Benchmark for C5H4O2 (Pna21)

### Volume
| source | value | notes |
|---|---|---|
| r2SCAN+rVV10 | 9.49 Å³/atom | calculated |
| expt. | 10.04 Å³/atom | 150 K, diffraction |